Simulation summary

Li4SrP2 (R-3m) by r2SCAN -> V/N 17.8 Å³/atom
cubic CsK2Sb by r2SCAN+rVV10 -> density 3.54 g/cm³, ΔE vs. competing phases -33 meV per atom, cohesive energy per atom 1.95 eV per atom
BaZrS3 (I4/mcm) by r2SCAN+rVV10 -> density 4.35 g/cm³, ΔE vs. competing phases -28 meV per atom, cohesive energy per atom 5.65 eV per atom
Be2Os(CN)6 (P1) by r2SCAN+rVV10 -> net magnetization 0.00 μB/atom
wurtzite-derived Mg2SbN3 by r2SCAN with spin-orbit coupling -> overall proportion of CBM spin polarization along one axis from r2SCAN 64 %, valley splitting energy at the top of the valence band with the r2SCAN meta-GGA 0.000 meV
SrGa7 (P4/mmm) by anisotropic Eliashberg theory in PBEsol -> Tc obtained by solving the anisotropic Eliashberg equations 0.5 K
Sr2Mg17 (R-3m) by r2SCAN -> V/N 25.8 Å³/atom; vs expt.: Sr2Mg17 (P63/mmc): volume = 26.19 Å³/atom (diffraction)
GaAl4 (Cmcm) by r2SCAN -> enthalpy of formation 0.03 eV per atom
Mg3OsH8 (P-3m1) by r2SCAN -> enthalpy of formation -0.29 eV per atom
Rb3TeF (Pm-3m) by r2SCAN with independent particles and HSE06's gap, at 589 nm -> birefringence Δn at 589 nm for a photon energy below the direct gap 0.000, refractive index n at 589 nm (below the direct band gap) 2.00
In2SiS4 (P2) by r2SCAN+rVV10 -> density 3.56 g/cm³, cohesive energy per atom 3.84 eV per atom
Ge4Ir2S5 (Cmc21) by r2SCAN -> density 6.91 g/cm³, ΔE vs. competing phases 35 meV per atom, cohesive energy per atom 4.55 eV per atom